[LDA] monoclinic CaSbO3 (C2/m), on the lattice of SrSbO3: computed E_g^dir = 1.559 eV
[GFN1-xTB (tight binding)] SiN2 (Pa-3), +1.2% uniaxial strain along [001]: computed E_g^dir = 6.936 eV
[r²SCAN] orthorhombic Au2CdGeS4 (Pmn21), +0.8% biaxial strain in the (100) plane: computed E_g^dir = 1.661 eV
[TPSS] tetragonal Ba3SnHf2O9 (barium tin hafnium oxide) (P4/mmm), at 1.5 GPa: computed E_g^dir = 3.252 eV
[HSE06] tetragonal Ba2CdF6 (barium cadmium fluoride) (I4/mmm): computed E_g^dir = 7.076 eV
[HSE06] rhombohedral PbSnO3 (lead tin oxide) (R-3), +4.5% uniaxial strain along [1-100]: computed E_g^dir = 4.211 eV [experiment: unstrained PbSnO3 (Fd-3m): band gap 2.8 eV (powder, UV-vis diffuse reflectance)]
[r²SCAN] triclinic In2GaBNP3 (P1), -2% biaxial strain in the (010) plane: computed E_g^dir = 0.397 eV
[BEEF-vdW] orthorhombic Cd2Mg3S3Se2 (Imm2), +1.6% biaxial strain in the (010) plane: computed E_g^dir = 1.975 eV
[HSE06] hexagonal Hg3S2Se (P63mc), on the lattice of Cd3S2Se: computed E_g^dir = 0.171 eV
[evGW0@r²SCAN] C10H6S2 (P-1), at 1 GPa: computed E_g^dir = 4.485 eV
[sX-LDA] orthorhombic BeCd2SSe2 (Imm2), on the lattice of BeZn2SSe2: computed E_g^dir = 2.405 eV
[HSE06] monoclinic BeCuGaSe3 (beryllium copper gallium selenide) (Cc): computed E_g^dir = 2.155 eV